Simulation summary

| Formula | Symmetry | Case | Method | Result | experimental value |
|---|---|---|---|---|---|
| Au₃BaSb | P4/nmm | - | DFT-r2SCAN | shear modulus μ 21 GPa; Young's modulus E 57 GPa | - |
| Zn₂LaLi₂Si₂ | R-3m | - | DFT-r2SCAN | total magnetic moment per atom 0.00 μB per atom | - |
| BaO₃ | Aea2 | - | diffusion Monte Carlo on cohesion (with LDA's fixed nodes) | DMC atomization energy per atom 3.95 eV per atom | - |
| IrYGe | Pnma | - | DFT-r2SCAN | shear modulus μ 72 GPa; Young's modulus E 185 GPa | - |
| (001)-oriented Ga₃Fe₂Mn₄ surface | I4/mmm | - | DFT-r2SCAN | E_surf 1.50 J/m^2 | - |
| Y5Ru19P12 | P-62m | - | DFT-r2SCAN | volume 14.8 Å³ per atom | - |
| TiPt6Al | Fm-3m | double counting: fixed, bands: pbesol, kelvin: 600 | PBEsol+DMFT at 600 K with a fixed double counting, paramagnetic | paramagnetic DMFT band gap 0.0 eV; mass renormalisation factor within DMFT 1.01; linear specific-heat coefficient γ (DMFT, per f.u.) 9.4 mJ/(mol K²); DMFT persistent local moment 0.04 μB; instantaneous on-site magnetic moment m_inst (DMFT) 1.549 μB | - |
| Mn₃Cu₂O₈ | C2/m | - | PBEsol+DMFT at 600 K | magnetic-ion share of the DMFT DOS at the gap edge where that share is smaller (0 if gapless or if a wide band sets the gap) 40 %; mean persistent Mn moment (DMFT) 2.92 μB | - |
| TaZrN₃ | Ibca | - | DFT-r2SCAN | total magnetic moment per atom 0.00 μB per atom | - |
| Mn2Co3Al | P-3m1 | (0001) surface | DFT-r2SCAN | E_surf 2.73 J/m^2 | - |
| Sr3Ni2O6 | I4/mmm | - | DFT-r2SCAN | volume 13.1 Å³ per atom | - |
| Cs2Ca2TeO6 | R-3 | - | DFT-r2SCAN | volume 18.8 Å³ per atom | - |
| (131)-oriented TaTiSi surface | Fddd | - | DFT-r2SCAN | E_surf 2.59 J/m^2 | - |
| (112)-oriented Ti₄Ca₄O₁₁ surface | P1 | - | DFT-r2SCAN | E_surf 1.15 J/m^2 | - |
| AlCoMn₂ | F-43m | - | DFT-r2SCAN | maximum local moment m_max 3.37 μB; magnetisation μ_0M 0.46 T; abs((N_↑ − N_↓)/(N_↑ + N_↓)) at E_F 71 %; magnetic energy difference ΔE = E_other − E_FM (lowest-energy other order) -109 meV per magnetic atom | saturation moment per atom = 0.4825 μB (polycrystal, spontaneous magnetisation from isotherms at 2 K up to 10 T) |
| Hf₃AsN | Cmcm | - | DFT-r2SCAN | ρ 12.97 g/cm3; energy above the lowest-energy combination of other phases -18 meV atom⁻¹; cohesive energy (E_coh) 6.68 eV per atom; total DOS at the Fermi energy 0.28 per eV per atom | - |
| (110)-oriented SnTi₂O₆ surface | P4₂/mnm | - | r²SCAN+U+rVV10 | E_surf 1.05 J/m^2 | - |
| antiperovskite Li₃OCl | - | - | DFT-r2SCAN | ρ 2.10 g/cm3; energy above the lowest-energy combination of other phases 25 meV atom⁻¹; cohesive energy (E_coh) 3.77 eV per atom | - |
| LaRh3PtB | P6/mmm | - | DFT-r2SCAN | volume 15.9 Å³ per atom | - |
| CoFe₃ | P4/mmm | - | DFT-r2SCAN | r2SCAN saturation magnetization μ_0M_s 2.50 T | - |
| AlCoFe | P3m1 | - | r²SCAN+DMFT at 600 K with a fixed double counting | magnetic-ion share of the DMFT DOS at the gap edge where that share is smaller (0 if gapless or if a wide band sets the gap) 0.00 %; mean persistent Fe moment (DMFT) 1.45 μB | - |
| Fe₃B₂ | P4/mbm | - | r²SCAN with spin-orbit coupling in second variation | μ_orb of the most magnetic atom (r2SCAN) 0.052 μB | - |
| cubic MnSrO₃ | - | - | r²SCAN+U | ρ 5.78 g/cm3; energy above the lowest-energy combination of other phases 40 meV atom⁻¹ | - |
| stannite-type HgCu₂GeTe₄ | - | - | DFT-HSE06 | calculated band gap 0.37 eV | - |